Simulation summary

r2SCAN meta-GGA gives Au5 Bi1 K12 (#71) a computed band gap of 0.00 eV.

HSE06 hybrid DFT predicts that NaSrP (P-62m) has a computed band gap of 2.00 eV.

HSE06 with spin-orbit coupling gives wurtzite-stannite Cu2HgSiS4 a computed band gap of 1.64 eV.

r2SCAN meta-GGA gives Pb2 Pd2 Sr1 (#12) a computed band gap of 0.00 eV.

r2SCAN meta-GGA gives FeCo4Al3 (P4/mmm) a computed band gap of 0.00 eV.

r2SCAN meta-GGA predicts that Ca2 O7 Sr1 Ti2 (#36) has a computed band gap of 2.56 eV.

r2SCAN meta-GGA predicts that ScB3O6 (C2) has a computed band gap of 4.80 eV.

HSE06 hybrid DFT gives Bi2 I1 In1 Se4 (#12) a computed band gap of 1.66 eV.

r2SCAN meta-GGA gives In1 O6 Y3 (#206) a computed band gap of 2.99 eV. As measured, Y1.5In0.5O3 (alloy, Ia-3) has a band gap of 4.7 eV (film, UV-vis transmission).

HSE06 hybrid DFT predicts that defect chalcopyrite manganese selenogallate has a computed band gap of 2.74 eV. Experimentally, MnGa2Se4 (I-4) has an optical gap of 2.5 eV (at 298 K, from a Tauc plot of absorption, on a single crystal).

r2SCAN meta-GGA predicts that Pd1 Pr1 Sn1 (#62) (remark: 4f levels left out) has a computed band gap of 0.00 eV.

HSE06 hybrid DFT predicts that Al9 B1 O19 Si2 (#8) has a computed band gap of 6.80 eV.

r2SCAN+rVV10 gives Pb3V2O8 (R-3m) a computed band gap of 3.33 eV.

HSE06 hybrid DFT predicts that ordered Mg0.75Zn0.25S (#215) has a computed band gap of 4.14 eV.

PBE0 gives Al2Si2O7 (C2/c) a computed band gap of 7.92 eV.

HSE06 hybrid DFT gives O20 Sb12 Zr1 (#197) a computed band gap of 3.32 eV.

GW (G0W0 from HSE06) predicts that chalcopyrite CuGaSe2 (I-42d) has a computed band gap of 1.29 eV. As measured, it has a band gap of 1.73 eV (chalcopyrite, low temperature).

r2SCAN meta-GGA predicts that Al1 N1 O1 Zn1 (#26) has a computed band gap of 2.48 eV.

r2SCAN meta-GGA predicts that Hg1 Li2 Sn1 Te4 (#121) has a computed band gap of 0.86 eV.

an optimally tuned hybrid with spin-orbit coupling gives As1 Cd1 P1 (#24) a computed band gap of 1.18 eV.

DD-RSH-CAM with spin-orbit coupling predicts that ordered Ba0.6Sr0.4Cl2 (#166) has a computed band gap of 8.59 eV.

evGW0 gives orthorhombic silicon(IV) sulfide (#72) a computed band gap of 5.00 eV.

HSE06 hybrid DFT gives Ge1 Hf3 O8 (#121) a computed band gap of 6.39 eV.

r2SCAN meta-GGA predicts that Mn3FeCo4 (P4/mmm) has a computed band gap of 0.00 eV.